DFT results

YZn2Tl (Cmcm) by PET-OMAD-S (machine-learned potential) -> formation energy -0.32 eV/atom
V4ZnC2As (P-6m2), +1.5% uniaxial strain along [11-20] by HSE12s -> volume 11.7 Å³/atom
Ta2VFe3 (R-3m), moments aligned in the same direction by LDA -> density of states within about 0.2 eV of the Fermi level 1.470 states/eV per atom, spin polarisation near the Fermi level -10.77 %, largest spin moment on one atom 0.340 μB
WTiMo2Se8 (Imm2) by rev-vdW-DF2 -> density of states within about 0.4 eV of the Fermi level 0.364 states/eV per atom
CdPbAs2 (Ama2) by GAM -> formation energy 0.11 eV/atom
ordered Ga0.625Al0.375Te0.375Se0.625 (P3m1), sheared by +1.2% between the [11-20] and [1-100] axes by rev-vdW-DF2 -> hole mass (harmonic mean over directions) 0.285 m_e, energy relative to the unstrained cell 0.365 meV/atom, shear stress 0.363 GPa
Zr2MnCu (Immm) by r2SCAN -> lattice constant a 6.400 Å, lattice constant b 6.447 Å, lattice constant c 12.89 Å, density 7.518 g/cm³, mean distance to the nearest neighbour 2.760 Å, shortest distance from Cu to its first shell of neighbours 2.775 Å
Mg2PbS3 (P-3m1) by HSE06 (remark: doubtful: it includes the strain energy of another functional's geometry) -> formation energy -1.17 eV/atom
Fr4CaP2 (R-3m) by PET-MAD-S 1.6 (machine-learned potential) -> formation energy -0.32 eV/atom
C6H9N3S2 (P21) by r2SCAN+D3(BJ) (remark: doubtful) -> mean electron effective mass 2.80 m_e
tin monoselenide (SnSe) (P21/m), -3% [100] uniaxial strain, lateral dimensions fixed by HISS+SOC -> theoretical smallest direct gap 0.940 eV, hole mass (harmonic mean over directions) 0.126 m_e; vs experimental value: unstrained SnSe (orthorhombic layered, Pnma): smallest direct gap = 1.06 eV (single crystal, 300 K, spectroscopic ellipsometry); unstrained SnSe (orthorhombic, distorted NaCl, Pnma): hole mass = 0.15 m_e
thortveitite-type scandium disilicate, under 3 GPa pressure by mBJ -> theoretical smallest direct gap 5.956 eV
Ca2LaInSi (I4mm) by PET-MAD-S 1.6 (machine-learned potential) -> elastic constant C44 21.79 GPa, Poisson's ratio (Hill average) 0.302, longitudinal speed of sound in a polycrystal 4.390 km/s, transverse speed of sound in a polycrystal 2.338 km/s, elastic Debye temperature 253.7 K
Sr2Ag2PtO2Se2 (I4/mmm) by PET-OMat-S (machine-learned potential) -> volume 19.7 Å³/atom
Sc2O3 (R3m) by AM05 (remark: doubtful: it includes the strain energy of another functional's geometry) -> formation energy -3.40 eV/atom; vs experimental value: Sc2O3 (Ia-3): formation enthalpy = -1908.7 kJ/mol (298 K)
SrCu2O2 (I41/amd) by PBEsol -> mean electron effective mass 0.30 m_e